{"formula": "β-NaFeO2-type zinc germanium nitride", "xc": "DFT-PBE", "a-axis lattice constant [angstrom]": 5.518, "lattice parameter b [angstrom]": 6.499, "c lattice constant [angstrom]": 5.254, "ρ [g/cm3]": 5.853, "average nearest-neighbor distance [angstrom]": 1.924, "shortest bond length from N to its first coordination sphere [angstrom]": 1.881, "observed": "a = 5.454, b = 6.441, c = 5.194 Å (diffraction, on the paper's own axes)"}
{"formula": "magnesium cobalt germanide MgCo6Ge6", "sg": "P6/mmm, hexagonal", "case": "+1.5% equibiaxial strain in (0001)", "xc": "DFT-PBEsol", "a-axis lattice constant [angstrom]": 5.068, "c lattice constant [angstrom]": 7.577, "ρ [g/cm3]": 8.017, "average nearest-neighbor distance [angstrom]": 2.416, "shortest bond length from Ge to its first coordination sphere [angstrom]": 2.393, "maximum first-shell bond length around germanium [angstrom]": 2.619, "observed": "unstrained MgCo6Ge6 (P6/mmm): a = 5.071, c = 7.745 Å (diffraction)"}